First-principles data

At the PBEsol level, a (010)-oriented surface of orthorhombic Sc<sub>5</sub>Se<sub>4</sub>S (Immm, no. 71) (8.0 Å film) shows a theoretical bandgap energy of 0.0 eV.
At the r2SCAN+D3(BJ) level, a (110)-oriented surface of cubic cadmium polonide (F-43m, no. 216) (11.8 Å film) (remark: doubtful: it includes the strain energy of another functional's geometry) shows a specific surface energy of 0.3 J m-2.
According to rev-vdW-DF2, Sc4AsTe4 (C2/m) has an electronic density of states near the Fermi level (within about 0.4 eV) of 0.371 states/eV per atom.
According to r2SCAN, Cd<sub>Al</sub> (next to 3 Sb and 1 Se) in orthorhombic Al<sub>5</sub>Sb<sub>3</sub>Se<sub>3</sub> (Pmm2, no. 25) (1 in 20) has a unit-cell edge length a of 4.112 Å, a lattice constant b of 12.50 Å, a cell parameter along the c axis of 6.104 Å, an average of the 4 shortest interatomic distances from the doping site of 2.734 Å and a change in cell volume per atom of 0.366 %.
At the SG4 level, a (100)-oriented surface of monoclinic Hf<sub>2</sub>Te<sub>3</sub> (P2<sub>1</sub>/m, no. 11) (13.9 Å film) (remark: doubtful: it includes the strain energy of another functional's geometry) shows a specific surface energy of 0.7 J m-2.
At the AM05+U level, monoclinic SrMgCuF<sub>8</sub> (Cm, no. 8) shows a net magnetic moment μ of 0.1 μ_B/atom.
According to PBEsol, a (101)-oriented surface of tetragonal MgZr<sub>4</sub>Cu (P4/mmm, no. 123) (12.1 Å film) has a work function of 3.4 eV.
According to r2SCAN, a (110)-oriented surface of tetragonal Ta<sub>4</sub>Ru (I4/m, no. 87) (15.3 Å film) has a specific surface energy of 3.4 J m-2.
According to r2SCAN+SOC, a (100)-oriented surface of tetragonal Y<sub>2</sub>Pt<sub>2</sub>In (P4/mbm, no. 127) (3.8 Å film) has a work function of 2.7 eV.
At the HSE06+D3(BJ) level, Zr2Ta2Se7S (P3m1) (far pair) shows an electronic density of states near the Fermi level (within about 0.4 eV) of 0.295 states/eV per atom.
At the HSE06 level, Sr<sub>Rb</sub> (16-fold site) in triclinic Rb<sub>4</sub>Au<sub>2</sub>O (P-1, no. 2) (1 in 20) shows a theoretical widest band gap in the vicinity of the Fermi level of 1.360 eV and a theoretical energy gap between occupied and unoccupied states of 0.000 eV.
According to AM05, Sc4Te3Se3 (C2) (remark: doubtful: it includes the strain energy of another functional's geometry) has a formation energy per atom of -1.4 eV atom⁻¹.
According to HSE12s, cubic HfZrW<sub>4</sub> (F-43m, no. 216) has a theoretical bandgap energy of 0.0 eV.
According to r2SCAN, orthorhombic Mn<sub>3</sub>Re<sub>3</sub>Cd<sub>2</sub>Ge<sub>4</sub> (Cmmm, no. 65) has a net magnetic moment μ of 0.9 μ_B/atom.
At the HSE12 level, a (110)-oriented surface of orthorhombic AgBi<sub>3</sub>O<sub>4</sub>Br<sub>2</sub> (Amm2, no. 38) (5.9 Å film) shows an ionization potential of 6.1 eV.
According to mBEEF, a (110)-oriented surface of tetragonal Cr<sub>3</sub>Si<sub>4</sub> (I4/mmm, no. 139) (4.3 Å film) (remark: doubtful: it includes the strain energy of another functional's geometry) has a specific surface energy of 1.7 J m-2.
According to r2SCAN, a neutral W-on-Al antisite (next to 6 Al and 6 V) in V3WAl2C2 (P3m1) (32-atom cell) has an electronic density of states near the Fermi level (within about 0.4 eV) of 0.554 states/eV per atom.
According to PBEsol+DMFT, orthorhombic WRh<sub>2</sub>Co (Amm2, no. 38) has a largest long-lived d-shell local moment in the paramagnetic state of 0.358 μ_B and a highest instantaneous on-site magnetic moment of the d electrons of 1.515 μ_B.
Experimentally, undoped SnS0.8Se1.2 (alloy, P-3m1) has an optical gap of 1.53 eV (300 K, piezoreflectance). At the rVV10 level, a neutral Se vacancy (site 2 of 6) in Sn5S4Se6 (P3m1) (45-atom cell) (remark: doubtful: it relaxed to a cell whose proportions differ from the given one's by over 8%) shows a theoretical widest band gap in the vicinity of the Fermi level of 0.352 eV and a theoretical energy gap between occupied and unoccupied states of 0.352 eV.
According to N12-SX, the (100) surface of MgCd4S5 (I-4m2) (6.2 Å film) has a theoretical min. direct gap of 2.915 eV.
At the rev-vdW-DF2 level, the (10-10) surface of Mg2HfPt3 (P-3m1) (11.8 Å film) shows a work function of 4.0 eV.
At the r2SCAN level, neutral Zr<sub>i</sub> in trigonal Zr<sub>6</sub>IrSb<sub>2</sub> (P31m, no. 157) (27-atom cell) shows a maximum host-atom displacement of 0.922 Å.
At the r2SCAN+D3(BJ) level, Hf2Ta2S3Se5 (Pm) shows an electronic density of states near the Fermi level (within about 0.4 eV) of 0.333 states/eV per atom.
According to r2SCAN, neutral W<sub>Sc</sub> in cubic Ra<sub>2</sub>ScWO<sub>6</sub> (Fm-3m, no. 225) (40-atom cell) has an electronic density of states near the Fermi level (within about 0.4 eV) of 0.272 states/eV per atom.
At the HSE06 level, orthorhombic Ca<sub>2</sub>LaIr (Pnma, no. 62) shows a theoretical bandgap energy of 0.0 eV.
Measurements on bulk Hf2Ni (C16, I4/mcm) find a band gap of 0 eV (a metal, no gap). At the HSE06 level, a (101)-oriented surface of tetragonal Hf<sub>2</sub>Ni (I4/mcm, no. 140) (10.0 Å film) shows a theoretical bandgap energy of 0.0 eV.
According to MACE-MPA-0 (machine-learned potential), tetragonal Ca<sub>2</sub>Ir<sub>4</sub>ZnGa<sub>3</sub> (P-4m2, no. 115) has a G<sub>Hill</sub> of 30.19 GPa, a VRH Young's modulus of 82.71 GPa, an elastic stiffness constant C<sub>11</sub> of 140.7 GPa, an elastic stiffness constant C<sub>12</sub> of 71.14 GPa, an elastic stiffness constant C<sub>13</sub> of 97.63 GPa and an elastic stiffness constant C<sub>33</sub> of 147.0 GPa.
At the r2SCAN+rVV10 level, a (100)-oriented surface of tetragonal V<sub>8</sub>N (P4<sub>2</sub>/mnm, no. 136) (12.9 Å film) shows a work function of 4.9 eV.
According to PBEsol, a (110)-oriented surface of cubic RhCoAl<sub>2</sub> (Fm-3m, no. 225) (8.2 Å film) has a work function of 4.9 eV.
According to MS-PBEl, a (11-20)-oriented surface of trigonal ZrCo<sub>2</sub>P<sub>2</sub> (P-3m1, no. 164) (3.6 Å film) (remark: doubtful: it includes the strain energy of another functional's geometry) has a specific surface energy of 1.8 J m-2.
According to HSE06, neutral Va<sub>Ba</sub> (site 2 of 2) in trigonal Ba<sub>3</sub>ScPb<sub>2</sub>O<sub>9</sub> (P-3m1, no. 164) (30-atom cell, from the pure elements) (remark: doubtful: it includes the strain energy of another functional's geometry) has a ΔE<sub>f</sub> of 11.2 eV.
At the HSEsol level, the (010) surface of Rb2Au2SeTe (Amm2) (10.5 Å film) (remark: doubtful: the cells may differ in a second way, such as a distortion that only some of them made, so their differences needn't come from the stated change) shows an ionization potential of 4.7 eV.